PBE run on RuBiO₃ in #161 (remark: without LO-TO splitting) finished: highest phonon wavenumber at q = 0 (without LO–TO splitting) = 522 cm^-1
PBEsol run on Hf₃SnPb₂O₉ in #164 (remark: without LO-TO splitting) finished: highest phonon wavenumber at q = 0 (without LO–TO splitting) = 841 cm^-1
PBEsol run on ordered ZnS₀.₅Se₀.₅ in #160, uniaxial [0001] strain of -1.2% (remark: without LO-TO splitting) finished: highest phonon wavenumber at q = 0 (without LO–TO splitting) = 307 cm^-1
PBE run on LuSe in #225, constrained to the LuS lattice (remark: without LO-TO splitting) finished: highest phonon wavenumber at q = 0 (without LO–TO splitting) = 234 cm^-1
PET-OMat-S (machine-learned potential) run on InAlSb2 in P3m1 (remark: without LO-TO splitting) finished: highest phonon wavenumber at q = 0 (without LO–TO splitting) = 289 cm^-1
PET-OMAD-S (machine-learned potential) run on Au₃RbSe₂ in #164 (remark: without LO-TO splitting) finished: highest phonon wavenumber at q = 0 (without LO–TO splitting) = 248 cm^-1
PBEsol run on Li2TaPO6 in R3 (remark: without LO-TO splitting) finished: highest phonon wavenumber at q = 0 (without LO–TO splitting) = 932 cm^-1
LDA run on Ga₂CdS₄ in #227 (remark: without LO-TO splitting) finished: highest phonon wavenumber at q = 0 (without LO–TO splitting) = 401 cm^-1 [experimental value: Ga2CdS4 (I-4): highest zone-centre phonon 367 cm⁻¹ (infrared reflectivity)]
PBE run on zinc-blende HgSe (remark: without LO-TO splitting) finished: highest phonon wavenumber at q = 0 (without LO–TO splitting) = 111 cm^-1 [experimental value: highest zone-centre phonon 133 cm⁻¹ (90 K, Raman scattering)]
r2SCAN run on Al₂NP in #156, pressure: 20 GPa (remark: without LO-TO splitting) finished: highest phonon wavenumber at q = 0 (without LO–TO splitting) = 836 cm^-1
PBEsol run on cubic ZrCs₂I₆, -0.8% isotropic strain within the (001) plane (remark: without LO-TO splitting) finished: highest phonon wavenumber at q = 0 (without LO–TO splitting) = 182 cm^-1
PET-MAD-S 1.6 (machine-learned potential) run on RuOsAs₄ in #10, uniaxial [001] strain of +1.5% (remark: without LO-TO splitting) finished: highest phonon wavenumber at q = 0 (without LO–TO splitting) = 309 cm^-1
MACE-MPA-0 (machine-learned potential) run on CuPt-ordered GaP₀.₅As₀.₅ in #160, +2% equibiaxial strain in (0001), other strain components zero (remark: without LO-TO splitting) finished: highest phonon wavenumber at q = 0 (without LO–TO splitting) = 323 cm^-1
PBE run on CoMnV₂As₂ in #160 (remark: without LO-TO splitting) finished: highest phonon wavenumber at q = 0 (without LO–TO splitting) = 332 cm^-1
PBE run on GaP in R-3m, -0.8% biaxial strain in the (10-10) plane (remark: without LO-TO splitting) finished: highest phonon wavenumber at q = 0 (without LO–TO splitting) = 454 cm^-1 [experimental value: unstrained GaP (F-43m): highest zone-centre phonon 366 cm⁻¹ (300 K, infrared reflectivity)]
PBE run on InGaPSb in #25, -1% isotropic strain within the (001) plane (remark: without LO-TO splitting) finished: highest phonon wavenumber at q = 0 (without LO–TO splitting) = 293 cm^-1
PBEsol run on SnPbSbCl in #160, -1% isotropic strain within the (0001) plane (remark: without LO-TO splitting) finished: highest phonon wavenumber at q = 0 (without LO–TO splitting) = 135 cm^-1
PBEsol run on HfSe₂, two-dimensional (2D) nanosheet (remark: without LO-TO splitting) finished: highest phonon wavenumber at q = 0 (without LO–TO splitting) = 227 cm^-1
LDA run on YAlO3 in R-3c (remark: without LO-TO splitting) finished: highest phonon wavenumber at q = 0 (without LO–TO splitting) = 782 cm^-1
PBE+D3(BJ) run on 1T-TaS₂, uniaxial [1-100] strain of -0.5% (remark: without LO-TO splitting) finished: highest phonon wavenumber at q = 0 (without LO–TO splitting) = 377 cm^-1 [experimental value: unstrained TaS2 (2H, P63/mmc): highest zone-centre phonon 400 cm⁻¹ (Raman spectroscopy)]
PBE+D3(BJ) run on ordered Hf₀.₅Ti₀.₅S₂ in #164, +2% equibiaxial strain in (0001), other strain components zero (remark: without LO-TO splitting) finished: highest phonon wavenumber at q = 0 (without LO–TO splitting) = 338 cm^-1
MACE-MPA-0 (machine-learned potential) run on Ru2GeSi in P21 (remark: without LO-TO splitting) finished: highest phonon wavenumber at q = 0 (without LO–TO splitting) = 409 cm^-1
PET-MAD-S 1.6 (machine-learned potential) run on SrZnSi3 in I4mm, on the lattice of SrAuSi3 (remark: without LO-TO splitting) finished: highest phonon wavenumber at q = 0 (without LO–TO splitting) = 330 cm^-1
AM05 run on GaInCu₂O₄ in #164 (remark: without LO-TO splitting) finished: highest phonon wavenumber at q = 0 (without LO–TO splitting) = 719 cm^-1
PET-OMAD-S (machine-learned potential) run on ordered Mo₀.₅W₀.₅Ge in #4 (remark: without LO-TO splitting) finished: highest phonon wavenumber at q = 0 (without LO–TO splitting) = 303 cm^-1
r2SCAN run on rock-salt LiCl (remark: doubtful; without LO-TO splitting) finished: highest phonon wavenumber at q = 0 (without LO–TO splitting) = 121 cm^-1 [experimental value: LiCl (Fm-3m): highest zone-centre phonon 201 cm⁻¹ (film, far-infrared transmission)]
PBEsol run on GaN in #194 (remark: without LO-TO splitting) finished: highest phonon wavenumber at q = 0 (without LO–TO splitting) = 599 cm^-1 [experimental value: GaN (F-43m): highest zone-centre phonon 552 cm⁻¹]
MACE-MPA-0 (machine-learned potential) run on ordered Ta₀.₅Nb₀.₅C in #187 (remark: without LO-TO splitting) finished: highest phonon wavenumber at q = 0 (without LO–TO splitting) = 479 cm^-1
SevenNet-0 (machine-learned potential) run on NiCoHfSi₂ in #119 (remark: without LO-TO splitting) finished: highest phonon wavenumber at q = 0 (without LO–TO splitting) = 490 cm^-1
PET-OMat-S (machine-learned potential) run on MnFe2Pt2Ni7 in Pmmm (remark: without LO-TO splitting) finished: highest phonon wavenumber at q = 0 (without LO–TO splitting) = 264 cm^-1
PBE+D3(BJ) run on ordered PbBr₀.₅I₁.₅ in #156 (remark: without LO-TO splitting) finished: highest phonon wavenumber at q = 0 (without LO–TO splitting) = 130 cm^-1
MACE-MPA-0 (machine-learned potential) run on Ga₃Y₂N₅ in #139, constrained to the Y₂Sc₃N₅ lattice (remark: without LO-TO splitting) finished: highest phonon wavenumber at q = 0 (without LO–TO splitting) = 713 cm^-1